Ba7F12Cl2 (P-6): calculated and measured properties

Lattice constant c. Calculations give 4.167 Å with DFT (r2SCAN) and 4.184 Å with hybrid DFT (HSE06). Measurements give 4.175 Å (single crystal, 294 K, single-crystal X-ray diffraction).

Lattice constant a. Calculations give 10.67 Å with hybrid DFT (HSE06) and 10.64 Å with DFT (r2SCAN). Measurements give 10.635 Å (single crystal, 294 K, single-crystal X-ray diffraction).